{"compound": "Al2GaAsSb2", "space_group": "Imm2", "system": "at 3 GPa", "method": "PET-OMat-S (machine-learned potential)", "volume per atom [Å3/atom]": 26.5}
{"compound": "C16 FeZr2", "system": "+1% uniaxial strain along [100]", "method": "DFT-r2SCAN", "remark": "without LO-TO splitting", "ω_max(Γ) [cm⁻¹]": 252}
{"compound": "K2NiF4-type SnSr2O4", "space_group": "I4/mmm", "system": "+1% biaxial strain in the (001) plane", "lab value": "unstrained SnSr2O4 (Cmce): optical gap = 4.6 eV (roughly, at an unstated temperature, by optical absorption)", "method": "GLLB-SC", "theoretical direct band gap [eV]": 5.744}
{"compound": "SnSrO2", "space_group": "P4mm", "method": "SCAN", "theoretical energy band gap [eV]": 1.27}